## C4H10N4S2 (P-1), 4 GPa
r2SCAN+D3(BJ) results
remark: doubtful: the cell isn't fully relaxed
average electron effective mass: 2.29 m_0

## Ag5BiO5 (C2/m), (001)-plane biaxial strain: +1.6%
DFT-PBEsol results
N(E) within ~0.4 eV of EF: 0.359 states/eV per atom
strain-induced change in total energy: 2.144 meV atom⁻¹
mean in-plane stress σ∥ (positive = tensile): 1.585 GPa

## Mg3Y3Au2Cu (P-62m), +2.4% (11-20) biaxial strain, out-of-plane dimension fixed
DFT-PBEsol results
N(E) within ~0.2 eV of EF: 0.801 states/eV per atom
strain-induced change in total energy: 11.84 meV atom⁻¹
mean in-plane stress σ∥ (positive = tensile): 3.530 GPa

## Ag2Li2TiS4 (I-42m), under uniaxial strain of +2% in the [001] direction
PBE0 results
calculated Eg: 3.70 eV

## elpasolite Cs2NaScCl6, (001)-plane biaxial strain: -2%
hybrid DFT (HSE06) results
volumetric mass density: 3.132 g/cm³
average nearest-neighbor distance: 2.746 angstrom
minimum first-shell distance around Sc: 2.476 angstrom
distance from Sc to its farthest first-shell neighbor: 2.503 angstrom
lattice strain Δd/d0 of the (001) planes: 1.359 %

## Be2Cd3Se3Te2 (R3m)
PET-OMat-S (machine-learned potential) results
Hill-averaged shear modulus GH: 17.10 GPa
E_Hill: 45.57 GPa
C11: 62.82 GPa
C12: 31.89 GPa
C13: 31.73 GPa
C33: 101.5 GPa

## wurtzite ZnTe, +3% (11-20) biaxial strain, out-of-plane dimension fixed
PBEsol+D3 results
calculated Eg: 1.04 eV
experiment: ZnTe (P63mc): band gap = 2.3 eV (nanostructure, micro-photoluminescence of single nanowires at room temperature)

## MoCu (Pmma)
PET-OMAD-S (machine-learned potential) results
cell volume per atom: 13.4 Å³ per atom

## Y5CoHg4 (P4/mmm), 2 GPa
DFT (r2SCAN) results
N(E) within ~0.2 eV of EF: 0.642 states/eV per atom
spin polarisation near the Fermi level: 1.70 %

## Ag5Mg3 (C2/m)
DFT-PBEsol results
N(E) within ~0.2 eV of EF: 0.285 states/eV per atom

## Ba5SrLa2Sn8 (I4/mmm)
hybrid DFT (HSE06) results
ΔEf: -0.66 eV/atom

## ScAgZnAl (F-43m), on the lattice of ScCuZnAl
DFT-PBEsol results
bulk modulus B0: 155 GPa

## Hf4Pt4Zn3Cd (P-1), +2.4% biaxial strain in the (010) plane, other dimensions held
DFT-PBEsol results
calculated Eg: 0.00 eV

## Mo5W4Al (P4/mmm)
EAM (force field) results
lowest q = 0 optical phonon frequency ν_opt (minus sign if imaginary): 53.63 cm-1

## MgNiGa5 (P4/mmm)
PBEsol+DMFT results
largest long-lived d-shell local moment in the paramagnetic state: 0.038 μB
largest instantaneous d-shell moment m_inst: 0.971 μB
QP mass enhancement: 1.053

## TiNbMoCu (Pmmm), (001)-plane biaxial strain: +0.5%
DFT (r2SCAN) results
cell volume per atom: 15.6 Å³ per atom

## Ru2Ni9As (P4/mmm)
MGGAC results
N(E) within ~0.4 eV of EF: 1.463 states/eV per atom

## U2Nb (I4/mmm)
DFT (r2SCAN) results
N(E) within ~0.2 eV of EF: 2.148 states/eV per atom
avg. Fermi velocity vF: 2.219 10⁵ m/s

## KScRu2O6 (P4/mmm)
DFT (r2SCAN) results
N(E) within ~0.2 eV of EF: 0.510 states/eV per atom

## RhIn2 (Fm-3m)
rMS-RPBEl results
cell volume per atom: 21.2 Å³ per atom

## NaLi2Rh3Te6 (R-3)
hybrid DFT (HSE06) results
average electron effective mass: 0.44 m_0

## Sc2Ni9Ga (P4/mmm), (001)-plane biaxial strain: +1.2%
MACE-MPA-0 (machine-learned potential) results
cell volume per atom: 12.5 Å³ per atom

## CaTi2In4 (I4/mmm)
rev-vdW-DF2 results
cell volume per atom: 22.3 Å³ per atom

## B2 PdAl, under uniaxial strain of -0.5% in the [111] direction
r2SCAN+rVV10 results
N(E) within ~0.2 eV of EF: 0.298 states/eV per atom
avg. Fermi velocity vF: 11.02 10⁵ m/s
strain-induced change in total energy: 0.288 meV atom⁻¹
tension-positive uniaxial stress: -1.321 GPa

## Cs2USe4 (I4/mmm)
r2SCAN+D4 results
cell volume per atom: 37.6 Å³ per atom

## C4N5S3 (P-1), under uniaxial strain of -2% in the [010] direction
r2SCAN+D3(BJ) results
length of lattice vector a: 4.191 angstrom
lattice constant b: 8.236 angstrom
lattice parameter c: 9.897 angstrom
volumetric mass density: 2.212 g/cm³
average nearest-neighbor distance: 1.427 angstrom
minimum first-shell distance around S: 1.620 angstrom
experiment: C4N5S3 (P-1): a = 4.446, b = 8.407, c = 9.671 Å (single crystal, 293 K, single-crystal X-ray diffraction, on the paper's own axes)

## TaMo2 (Fd-3m), at the lattice parameters of TaCr2
DFT-PBEsol results
N(E) within ~0.2 eV of EF: 1.173 states/eV per atom
Hill-averaged shear modulus GH: 65.29 GPa
E_Hill: 188.2 GPa
C11: 594.0 GPa
C12: 499.8 GPa
C44: 81.29 GPa

## Y2Sc2O (P4/mmm)
DFT-PBEsol results
bulk modulus B0: 76 GPa

## Y4As3Bi (Cmmm), at the lattice parameters of Y4Sb3Bi
hybrid DFT (HSE06) results
calculated Eg: 0.00 eV

## CdIn4Se7 (C2/c)
hybrid DFT (HSE06) results
calculated Eg (direct): 1.099 eV

## HfPdFeGa (F-43m)
RPA@PBEsol results
remark: not the ground state; doubtful: it includes the strain energy of another functional's geometry
ΔEf: -0.47 eV/atom

## Rb2MoOCl5 (I4mm), +2% (110) biaxial strain, out-of-plane dimension fixed
DFT (r2SCAN) results
remark: doubtful
directional harmonic mean hole mass ⟨1/mh*⟩⁻¹: 2.461 m_0